DFT results

Sc4C2SSe (P-6m2)
functional: PBEsol
density of states within about 0.2 eV of the Fermi level: 0.106 states/eV per atom
shear modulus (Hill average): 92.17 GPa
Young's modulus (Hill average): 223.5 GPa
elastic constant C11: 244.2 GPa
elastic constant C12: 70.78 GPa
elastic constant C13: 68.28 GPa

VRu4Ge3 (I4/mmm), (100) slab, thickness t = 6.3 Å
functional: r2SCAN
density of states within about 0.2 eV of the Fermi level: 0.494 states/eV per atom
largest spin moment on one atom: 0.000 μB

GaAl2PAs2 (Immm)
functional: vdW-DF3-opt2
density of states within about 0.2 eV of the Fermi level: 0.427 states/eV per atom

Hf2IrSi2 (P4/mbm), (100) slab, thickness t = 6.2 Å
functional: HSE06
density of states within about 0.2 eV of the Fermi level: 0.527 states/eV per atom

NbTi2C3 (P-3m1), (10-10) slab, thickness t = 13.3 Å
functional: HSEsol
density of states within about 0.2 eV of the Fermi level: 0.138 states/eV per atom

Pt2NiSi4 (R-3m), (11-20) slab, thickness t = 5.7 Å
functional: r2SCAN
density of states within about 0.2 eV of the Fermi level: 0.390 states/eV per atom

CaNiSi2 (Cmcm), (001) slab, thickness t = 7.8 Å
functional: HSE06
density of states within about 0.2 eV of the Fermi level: 0.370 states/eV per atom

Ti2CrRh (P4/mmm), (110) slab, thickness t = 6.4 Å
functional: r2SCAN+rVV10
density of states within about 0.2 eV of the Fermi level: 0.776 states/eV per atom
spin polarisation near the Fermi level: -51.30 %
largest spin moment on one atom: 3.115 μB

Ta2NbGe2 (P4/mbm), (100) slab, thickness t = 6.8 Å
functional: r2SCAN
density of states within about 0.2 eV of the Fermi level: 0.899 states/eV per atom

PdAu2Sn4 (C2/m), (010) slab, thickness t = 10.4 Å
functional: vdW-DF3-opt2
density of states within about 0.2 eV of the Fermi level: 0.454 states/eV per atom

ZrCu2In, (110) surface slab, ca. 9 Å thick, outermost copper exchanged for silver
functional: PBEsol
remark: doubtful
density of states within about 0.2 eV of the Fermi level: 0.526 states/eV per atom

TiAuAl (P-6m2), (11-20) slab, thickness t = 4.3 Å
functional: r2SCAN
remark: doubtful
density of states within about 0.2 eV of the Fermi level: 1.233 states/eV per atom

Cu2SnP2 (P-3m1), (10-11) slab, thickness t = 8.8 Å
functional: PBEsol
density of states within about 0.2 eV of the Fermi level: 0.439 states/eV per atom

Hf2Se (P6_3/mmc), (0001) slab, thickness t = 12.2 Å
functional: r2SCAN+SOC
density of states within about 0.2 eV of the Fermi level: 1.280 states/eV per atom

ZrPt6Zn5 (Cmmm), (010) surface, 18.0 Å film
functional: vdW-DF2
density of states within about 0.2 eV of the Fermi level: 0.424 states/eV per atom

TiNbNi2Zn2, (10-10) surface slab, ca. 15 Å thick, outermost nickel exchanged for cobalt
functional: PBEsol
density of states within about 0.2 eV of the Fermi level: 0.775 states/eV per atom
spin polarisation near the Fermi level: 0.64 %

MgScNi (Cmcm)
functional: mBEEF
density of states within about 0.2 eV of the Fermi level: 0.613 states/eV per atom

ordered Mg0.75Zn0.25Au (P4/mmm), (110) slab, thickness t = 9.2 Å
functional: rev-vdW-DF2
density of states within about 0.2 eV of the Fermi level: 0.312 states/eV per atom

MnRhTe (F-43m), (110) slab, thickness t = 10.7 Å
functional: WC
density of states within about 0.2 eV of the Fermi level: 0.451 states/eV per atom
spin polarisation near the Fermi level: 88.73 %
largest spin moment on one atom: 4.045 μB

TaNb6Co6 (R-3m), (10-11) slab, thickness t = 4.2 Å
functional: PBEsol
density of states within about 0.2 eV of the Fermi level: 1.345 states/eV per atom
spin polarisation near the Fermi level: -1.89 %
largest spin moment on one atom: 0.644 μB

NbRh (P4/mmm), (101) slab, thickness t = 6.8 Å
functional: TM
density of states within about 0.2 eV of the Fermi level: 1.181 states/eV per atom

HfZrVS6 (P312), two-dimensional (2D) nanosheet, 2-layer slab
functional: LDA
density of states within about 0.2 eV of the Fermi level: 0.523 states/eV per atom
spin polarisation near the Fermi level: 98.23 %
largest spin moment on one atom: 0.939 μB

Rb (I4/mmm), (001) surface, 5.3 Å film
functional: r2SCAN+SOC
remark: doubtful
density of states within about 0.2 eV of the Fermi level: 1.145 states/eV per atom

CaPtSn (P-62m)
functional: SG4
density of states within about 0.2 eV of the Fermi level: 0.446 states/eV per atom

Ti2RuRh (Fm-3m), (110) surface, 8.6 Å film
functional: vdW-DF3-opt1
density of states within about 0.2 eV of the Fermi level: 0.686 states/eV per atom

ScZr2Rh4Zn (R-3m)
functional: BEEF-vdW
density of states within about 0.2 eV of the Fermi level: 0.647 states/eV per atom

SrNi2In2, (001) surface slab, roughly 10 angstroms thick, using the ordered phase's crystallographic axes
functional: BLYP
density of states within about 0.2 eV of the Fermi level: 0.725 states/eV per atom

Nb2W (I4/mmm), (001) slab, thickness t = 4.9 Å
functional: SG4
remark: doubtful
density of states within about 0.2 eV of the Fermi level: 1.153 states/eV per atom

Cr2Mn (P-3m1)
functional: HISS
density of states within about 0.2 eV of the Fermi level: 0.631 states/eV per atom
mean Fermi velocity: 5.604 10⁵ m/s

PtAl4Ge (P4/mmm)
functional: HSE06
density of states within about 0.2 eV of the Fermi level: 0.179 states/eV per atom

ErTiSi (P4/nmm)
functional: HSE06
density of states within about 0.2 eV of the Fermi level: 1.247 states/eV per atom
spin polarisation near the Fermi level: -83.23 %
largest spin moment on one atom: 2.536 μB
measured: ordered moment = 8.4 μB (for Er, 2 K, neutron powder diffraction)

Rh2In2Sn (P4/mbm), (100) slab, thickness t = 10.6 Å
functional: vdW-DF-cx
density of states within about 0.2 eV of the Fermi level: 0.610 states/eV per atom